compound  symmetry  case  theory  remark  result  observed
As₂In₃P  Pmm2, #25  Ge_P defect, on 1 of 4 sublattice sites  r2SCAN meta-GGA  -  a 4.292 Å; length of lattice vector b 12.92 Å; lattice parameter c 6.019 Å; ⟨d⟩ from the doped site to its 4 NNs 2.610 Å; ΔV_atom/V_atom 0.991 %  -
ordered Ge₁.₅Si₁.₅N₄  Pm, #6  Ga_Si defect (site 2 of 3), on 1 of 6 sublattice sites  revPBE+D3  doubtful: the moment doesn't fit the electron count, so bands are partly filled on this k-mesh  M_tot per cell 0.678 Bohr magnetons; maximum site-projected spin moment 0.078 Bohr magnetons  -
FeSb₂Sc₃Y₃  Amm2, #38  -  DFT-LDA  -  electronic density of states near the Fermi level (within about 0.4 eV) 0.988 states/eV per atom  -
HfO₆PbSrTi  I-4, #82  -  LDA+U  doubtful  electron effective mass 0.81 m0  -
ordered Sn₀.₅Ge₁.₅SiN₄  Pm, #6  neutral Vac_N defect (site 2 of 8), 28-atom supercell, elemental reference states  DFT (PBEsol)  -  formation energy 2.1 eV  -
magnesium zirconate(11-20) slab  R3c, #161  5.3 Å thick  HSE06@PBE  -  IP 7.5 eV  -
Na3ClI2  P-3m1  -  BLYP  -  calculated band-gap energy 3.4 eV  -
Zr2VN3  P-3m1  (10-10) surface, 5.4 Å film  DFT (PBEsol)  doubtful  surface energy 2.4 J/m²  -
AlB2-type zirconium diboride(11-20) slab  -  6.3 Å thick  DFT (PBEsol)  -  surface energy 3.8 J/m²  -
PtSi₄(101) slab  P4/nbm, #125  5.4 Å thick  DFT (PBEsol)  -  work function 4.9 eV  -
MoS₆W₂  Cm, #8  two-dimensional crystal, 1-layer-thick film  DFT (PBEsol)  -  EA 3.8 eV  -
face-centered cubic ruthenium  -  neutral Vac_Ru defect, 27-atom supercell, elemental reference states  EAM (force field)  -  formation energy 1.9 eV  -
B20 cobalt monogermanide  P2₁3, #198  neutral Vac_Ge defect, 32 atoms per supercell  DFT (PBE)  doubtful: the moment doesn't fit the electron count, so bands are partly filled on this k-mesh  calculated gap between the highest occupied and lowest unoccupied levels 0.000 eV  -
ordered In₀.₄Ga₀.₄Al₀.₂As  Cm, #8  -  DFT (PBE)  -  mean atomic volume 26 A^3/atom  -
Sn2S3Se  R-3m  -  DFT-LDA  -  mean atomic volume 23 A^3/atom  -
AsBrCd₂  R3m, #160  two-dimensional crystal, 1-layer-thick film  HSE06 hybrid DFT  doubtful  IP 4.9 eV  -
hafnium silicate  Cmmm, #65  -  HSE06@PBE  -  calculated maximum gap around the Fermi energy 3.776 eV; calculated gap between the highest occupied and lowest unoccupied levels 3.776 eV  HfSiO4 (amorphous): band gap 6.0 eV
ordered KTa₀.₅Nb₀.₅O₃  P4/mmm, #123  neutral Oᵢ defect, 30 atoms per supercell  DFT (PBEsol)  -  largest host-atom relaxation distance 0.314 Å  -
AuGaZn  -  film with its surfaces parallel to the (10-10) planes, approximately 12 Å thick, indexed in the ordered unit cell, with Cu on the outermost Au sites  vdW-DF2  -  electronic density of states near the Fermi level (within about 0.2 eV) 0.383 states/eV per atom  -
cassiterite (tin dioxide)  -  (100)-oriented surface, 9.6 Å thick  DFT (PBE)  -  EA 6.5 eV  SnO2 (P42/mnm): electron affinity 4.3 eV
distrontium silicide(010) slab  Pnma, #62  10.2 Å thick  DFT (PBEsol)  -  IP 2.7 eV  -
TaV(100) slab  Cmmm, #65  4.8 Å thick  DFT (PBE)  -  mean distance to the closest neighbouring atom 2.598 Å; slab thickness d between the centres of the outermost atoms 2.930 Å; shortest nearest-neighbor distance 2.559 Å  -
CK(100) slab  Immm, #71  11.7 Å thick  PBE+D3  -  IP 3.8 eV  -
Co₃O₆Pd₂Pt  -  film with its surfaces parallel to the (100) planes, approximately 13 Å thick, indexed in the ordered unit cell, with S on the outermost O sites  PBE+U  -  electronic density of states near the Fermi level (within about 0.2 eV) 0.229 states/eV per atom  -
AlAsGaN  Pmm2, #25  C_N defect, 25% C doping  DFT-LDA  -  electronic density of states near the Fermi level (within about 0.4 eV) 0.186 states/eV per atom  -
Ta3Al2SiC5  P1  -  DFT (PBEsol)  doubtful: the cell and its end members may not have kept one structure  excess enthalpy over a mechanical mixture of Cm Ta₃Si₃C₅ and Cm Ta₃Al₃C₅ 54.00 meV/atom  -
MnFe2  Cmmm  -  DFT (PBE)  -  net magnetization 1.7 μ_B/atom  -
LiPd  -  film with its surfaces parallel to the (11-20) planes, thickness ≈ 10 Å  DFT (PBEsol)  -  work function 3.5 eV  -
FeTeS  Pmn21  (100) surface, 5.4 Å film  DFT (PBEsol)  doubtful  surface energy 1.1 J/m²  -
CuLaSb₂  P4/nmm, #129  -  DFT (PBEsol)  -  a 4.342 Å; lattice parameter c 10.19 Å; crystallographic density Dx 7.708 g/cm³; mean distance to the closest neighbouring atom 2.898 Å; shortest nearest-neighbor distance 2.644 Å  a = 4.367, c = 10.373 Å (295 K, powder XRD with Si standard)
C₄Nb₂TaTi  P2/m, #10  Hf_Nb defect (site 1 of 2), 25% Hf doping  DFT (PBE)  -  electronic density of states near the Fermi level (within about 0.4 eV) 0.326 states/eV per atom  -
ferroelectric lithium tantalate(11-20) slab  R3c, #161  7.7 Å thick  RPBE  -  IP 6.9 eV  -